Simulation summary

vdW-DF-cx predicts that CaSnS2 (space group P4/nmm, No. 129) (relaxed from P21/m) has a theoretical band-gap energy of 0.59 eV. rigid-ion Morse (force field) gives Sr6SnO8 (space group Fm-3m) a compression modulus of 72 GPa. r²SCAN predicts that CaAu4As2 (space group R-3m, No. 166) has a crystallographic density Dx of 11.54 g cm⁻³, an average distance from each atom to its closest neighbor of 2.698 Å, a lattice parameter along the a axis of 4.526 Å, a unit-cell edge length c of 23.79 Å and a mean As-site bond distance (CN = 4) of 2.623 Å. r²SCAN predicts that Zn4SSe2Te (space group I-42m) has an electron effective mass m* of 0.14 m_0. PET-MAD-S 1.6 (machine-learned potential) predicts that CsBe4As3 (space group P4/mmm) has a volume per atom of 18.7 Å^3/atom. PET-OMat-S (machine-learned potential) gives Zr5Cu2In (space group I4/mmm, No. 139) a compression modulus of 97 GPa. MACE-MPA-0 (machine-learned potential) predicts that wurtzite-derived Mg2PN3 (ε_[001] = +0.75%, uniaxial) has a strain energy of 0.333 meV per atom and a uniaxial stress (tension positive) of 1.303 GPa. DD-RSH-CAM gives CH5NO2 (space group Pc) (at 2 GPa) a theoretical direct gap Eg,dir of 9.689 eV. PET-OMAD-S (machine-learned potential) predicts that Pt2Zn4AlSi (space group P-6m2) has a volume per atom of 15.1 Å^3/atom. PET-OMAD-S (machine-learned potential) predicts that ordered MgHf0.5Ti0.5N2 (space group P1, No. 1) has a θD from elastic constants of 698.0 K. LDA gives Bi2SbS2 (space group C2/m, No. 12) (remark: doubtful: it includes the strain energy of another functional's geometry) an E_form of -0.24 eV/atom. HSE06 gives Li3ScBi2 (space group P-3m1, No. 164) (remark: doubtful: it includes the strain energy of another functional's geometry) an E_form of -0.71 eV/atom. PET-OMat-S (machine-learned potential) gives ordered In0.6Al0.4Sb0.4As0.6 (space group Imm2, No. 44) (ε_biax = +2% in the (010) plane) a strain energy of 6.643 meV per atom and a direction-averaged in-plane stress σip (positive for tension) of 1.797 GPa. RPA@r²SCAN predicts that indium antimonide (space group P-6m2, No. 187) has an E_form of 0.13 eV/atom. Experiment gives InSb (F-43m) a formation enthalpy of -30.5 kJ/mol (298.15 K). SevenNet-0 (machine-learned potential) predicts that chromium gallium carbide MAX phase has a compression modulus of 145 GPa. When it is measured, the bulk modulus is 188 GPa (powder, synchrotron XRD in a diamond anvil cell to 50 GPa). vdW-DF-cx gives Pb3SnSe2Te2 (space group R3m, No. 160) a theoretical band-gap energy of 0.45 eV. SevenNet-l3i5 (machine-learned potential) predicts that Ta3Cr2Rh (space group P4/mmm, No. 123) has a VRH shear modulus G of 25.83 GPa, a Young's modulus E in the Hill approximation of 74.53 GPa, a c11 of 266.5 GPa, a c12 of 189.2 GPa, a c13 of 189.9 GPa and a c33 of 293.6 GPa. PBEsol predicts that HMnOCl (space group Cmc2_1, No. 36) has a volume per atom of 12.9 Å^3/atom. MACE-MPA-0 (machine-learned potential) gives Mg3HfCo8 (space group P3m1, No. 156) a frequency of the lowest Γ-point optical mode (negative values denote imaginary frequencies) of 85.44 cm^-1. r²SCAN gives YGe3 (space group Cmcm) (at 4 GPa) a longest Y–X distance (X = first-shell neighbor) of 3.201 Å and a ΔV/V0 of -4.419 %. r²SCAN gives FeSbTe (space group P2_1/c, No. 14) (ε_[100] = +2.25%, uniaxial) a volume per atom of 20.6 Å^3/atom. HSE06 gives Be4FeSi (space group F-43m) a theoretical direct gap Eg,dir of 1.433 eV. rVV10 predicts that C16H6Cl2N4 (space group P21/c) (at 2 GPa) has a volume per atom of 10.1 Å^3/atom. Experimentally, C16H6Cl2N4 (P21/c) at ambient pressure has a volume of 11.69 Å³/atom (296 K, diffraction). PBEsol gives Ti4Mo3 (space group I4/mmm, No. 139) a mean density of states in a window of roughly ±0.2 eV centred on EF of 1.452 states/eV per atom. PBEsol gives neptunium trichloride (space group P6_3/m, No. 176) (ε_[0001] = +0.5%, uniaxial) a strain averaged over the two transverse directions of -0.208 %. v2-sregTM predicts that Cs2NaMnH6 (space group P-3m1) has a total magnetic moment per atom of 0.20 μB/atom. r²SCAN-L predicts that PdCoNi2Si8 (space group R-3m, No. 166) (under 6 GPa) has a mean density of states in a window of roughly ±0.4 eV centred on EF of 0.222 states/eV per atom. r²SCAN predicts that Cd4Hg2SeSTe4 (space group C222) (+1% biaxial strain in the (001) plane) has a strain energy of 0.722 meV per atom and a direction-averaged in-plane stress σip (positive for tension) of 0.397 GPa. mBEEF predicts that TiCo4Ni (space group F-43m, No. 216) (remark: doubtful) has an E_form of -0.15 eV/atom. MACE-MPA-0 (machine-learned potential) gives ordered KRbTe0.5Se0.5 (space group Imma, No. 74) a compression modulus of 13 GPa. SevenNet-0 (machine-learned potential) predicts that Sr4Hf3RuO12 (space group P4/mmm, No. 123) has a VRH shear modulus G of 84.11 GPa, a Young's modulus E in the Hill approximation of 215.1 GPa, a c11 of 309.2 GPa, a c12 of 86.19 GPa, a c13 of 88.07 GPa and a c33 of 316.1 GPa. LDA predicts that VAg6In (space group P4/mmm, No. 123) (remark: not the ground state) has a mean density of states in a window of roughly ±0.2 eV centred on EF of 0.612 states/eV per atom, a spin polarisation near the Fermi level of 26.57 % and a maximum spin magnetic moment on a single atom of 2.304 μ_B.